Task: estimate the BEEF-vdW result for AgCuHgSnSe4 (space group I-4).
Answer: E<sub>form</sub> -0.23 eV/atom

Task: estimate the DFT (r2SCAN) result for rhombohedral cadmium cyanamide (CdCN<sub>2</sub>) (space group R-3m) (+1.5% strain applied along the [11-20] axis).
Answer: wavenumber of the lowest-lying optical phonon at the Brillouin zone centre (negative if imaginary) 187.8 1/cm, orientationally averaged electronic relative permittivity ε<sub>r</sub>,∞ 4.137 and static refractive index n(0) averaged over directions 2.034

Q: What does DFT (LDA) give for cubic Cu<sub>3</sub>AsTe<sub>4</sub> (space group P-43m) (under an applied pressure of 0.5 GPa)?
A: The cell volume per atom is 25.8 Å³ per atom.

Q: What does BLYP give for monoclinic Ag<sub>2</sub>Hf<sub>2</sub>NbPO<sub>10</sub> (space group C2) (remark: doubtful)?
A: The hole effective mass m<sub>h</sub>* harmonically averaged over directions is 4.535 m_0.

Q: What does rVV10 give for triclinic CuC<sub>2</sub>N<sub>2</sub>O<sub>2</sub> (space group P-1) (remark: not the ground state)?
A: The cell volume per atom is 12.9 Å³ per atom.

Task: estimate the r²SCAN+D3(BJ) result for triclinic Hg<sub>3</sub>As<sub>2</sub>Cl<sub>2</sub> (space group P-1).
Answer: electron band mass 0.30 m_0

Q: What does DFT (r2SCAN) give for trigonal RbInSbH (space group P3m1) (remark: doubtful: two programs disagree under PBEsol)?
A: The orientationally averaged electronic relative permittivity ε<sub>r</sub>,∞ is 7.856 and the static refractive index n(0) averaged over directions is 2.803.

Task: estimate the DFT (LDA) result for tetragonal BaScF<sub>5</sub> (space group P4/mmm) (remark: doubtful: it includes the strain energy of another functional's geometry).
Answer: E<sub>form</sub> -4.14 eV/atom

Q: What does DFT-PBEsol give for monoclinic AgMgAlTe<sub>3</sub> (space group Cm)?
A: The E<sub>form</sub> is -0.45 eV/atom.

Task: estimate the r²SCAN+rVV10+SOC result for WRh2Al (space group P4/mmm).
Answer: electronic density of states near the Fermi level (within about 0.2 eV) 0.265 states/eV per atom and average Fermi velocity 6.762 10⁵ m/s

Q: What does DFT (r2SCAN) give for monoclinic Pb<sub>2</sub>Ge<sub>7</sub>Si (space group Cm)?
A: The density is 6.132 g cm⁻³, the nearest-neighbor distance averaged over all atoms is 2.489 Å, the lattice constant a is 21.77 Å, the b-axis lattice constant is 4.155 Å, the unit-cell parameter c is 5.913 Å and the conventional-cell β is 105.7 deg.

Task: estimate the DFT (r2SCAN) result for trigonal BaMnZnF<sub>6</sub> (space group P312).
Answer: net magnetization 0.56 μB/atom

Q: What does PET-OMAD-S (machine-learned potential) give for cubic iron (Fe) (space group Fm-3m)?
A: The cell volume per atom is 9.9 Å³ per atom.
Measurements on it find a volume of 11.58 Å³/atom (diffraction).

Q: What does DFT-PBEsol give for tetragonal YRu<sub>2</sub>P<sub>2</sub> (space group I4/mmm) (fixed ScRu<sub>2</sub>P<sub>2</sub> cell)?
A: The theoretical bandgap is 0.00 eV.

Task: estimate the DFT (LDA) result for full-Heusler TaFe<sub>2</sub>Ga.
Answer: electronic density of states near the Fermi level (within about 0.2 eV) 0.204 states/eV per atom and average Fermi velocity 1.876 10⁵ m/s

Q: What does DFT (r2SCAN) give for Pt2Si (space group I4/mmm)?
A: The wavenumber of the lowest-lying optical phonon at the Brillouin zone centre (negative if imaginary) is 136.4 1/cm.

Q: What does DFT (r2SCAN) give for CuAl2-type iron digermanide (-0.8% strain applied along the [001] axis)?
A: The lattice constant a is 5.934 Å, the unit-cell parameter c is 4.869 Å, the density is 7.789 g cm⁻³, the nearest-neighbor distance averaged over all atoms is 2.515 Å, the shortest center-to-vertex distance in the Fe coordination polyhedron is 2.435 Å and the longest Fe–X distance (X = first-shell neighbor) is 2.554 Å.
In experiments on unstrained FeGe2 (I4/mcm), a = 5.899, c = 4.941 Å (diffraction). In experiments on unstrained FeGe2 (tetragonal, I4/mcm), the density is 7.7 g/cm³.

Task: estimate the GW (G₀W₀@PBEsol) result for orthorhombic CaCdHf<sub>2</sub>O<sub>6</sub> (space group Imm2).
Answer: theoretical E<sub>g</sub>^dir 4.175 eV

Task: estimate the TPSS result for β-tungsten (remark: doubtful).
Answer: electronic density of states near the Fermi level (within about 0.2 eV) 0.306 states/eV per atom

Task: estimate the MACE-MPA-0 (machine-learned potential) result for tetragonal FeRhSi<sub>2</sub> (space group P4/mmm).
Answer: C44 64.11 GPa, polycrystalline Poisson's ratio ν (Hill average) 0.382, polycrystalline longitudinal elastic wave velocity v<sub>l</sub> 7.000 km s⁻¹, isotropic aggregate V<sub>S</sub> 3.056 km s⁻¹ and Debye temperature (elastic) 452.4 K

Task: estimate the DFT (r2SCAN) result for rhombohedral Al<sub>4</sub>AsBi<sub>3</sub> (space group R3m).
Answer: wavenumber of the lowest-lying optical phonon at the Brillouin zone centre (negative if imaginary) 32.70 1/cm

Q: What does DFT (r2SCAN) give for cubic Sc<sub>2</sub>CdSe<sub>4</sub> (space group Fd-3m)?
A: The cell volume per atom is 25.6 Å³ per atom.

Task: estimate the PET-OMat-S (machine-learned potential) result for tetragonal PdNi<sub>2</sub>Ga (space group P4/mmm) (remark: without LO-TO splitting).
Answer: maximum zone-center phonon frequency (no LO-TO splitting) 253 1/cm

Q: What does DFT-PBEsol give for rhombohedral Cd<sub>2</sub>Pb<sub>2</sub>ZnSe<sub>5</sub> (space group R3m) (remark: without LO-TO splitting)?
A: The maximum zone-center phonon frequency (no LO-TO splitting) is 205 1/cm.

Q: What does WC give for cubic HfAuGa (space group F-43m)?
A: The hole effective mass m<sub>h</sub>* harmonically averaged over directions is 0.744 m_0.

Q: What does DFT-PBEsol give for tetragonal YLuVAsO<sub>8</sub> (space group I-4m2)?
A: The cell volume per atom is 12.9 Å³ per atom.

Task: estimate the DFT-PBEsol result for tetragonal GaAl<sub>4</sub>P<sub>5</sub> (space group I-4m2).
Answer: ε<sub>s</sub> 10.9

Task: estimate the r²SCAN+D3(BJ)-ATM+SOC result for niobium gallium carbide MAX phase (space group P6<sub>3</sub>/mmc) ((0001) in-plane biaxial strain of +0.75%).
Answer: electronic density of states near the Fermi level (within about 0.2 eV) 0.428 states/eV per atom, E(ε) − E(0) 1.491 meV atom⁻¹ and direction-averaged in-plane stress σ<sub>ip</sub> (positive for tension) 2.079 GPa

Q: What does LDA (VWN) give for cubic CrIr<sub>3</sub> (space group Pm-3m) ((110) in-plane biaxial strain of +1.5%)?
A: The electronic density of states near the Fermi level (within about 0.2 eV) is 0.777 states/eV per atom, the average Fermi velocity is 5.272 10⁵ m/s, the spin polarization near E<sub>F</sub> is 40.50 % and the highest spin moment of any atom is 1.568 μB.

Q: What does DFT-PBEsol give for orthorhombic MgHg<sub>2</sub>Se<sub>2</sub>Te (space group Cmc2<sub>1</sub>)?
A: The wavenumber of the lowest-lying optical phonon at the Brillouin zone centre (negative if imaginary) is 12.07 1/cm, the average lattice thermal conductivity at room temperature is 0.660 W/(m·K) and the directionally averaged lattice thermal conductivity at room temperature without isotope scattering is 0.666 W/(m·K).

Task: estimate the DFT-PBEsol result for trigonal CaTlO<sub>6</sub>I (space group P312) (fixed BaTlO<sub>6</sub>I cell) (remark: doubtful: two programs disagree under PBEsol).
Answer: wavenumber of the lowest-lying optical phonon at the Brillouin zone centre (negative if imaginary) -51.81 1/cm

Task: estimate the DFT-PBEsol result for monoclinic In<sub>5</sub>N<sub>3</sub>As<sub>2</sub> (space group C2).
Answer: theoretical bandgap 0.00 eV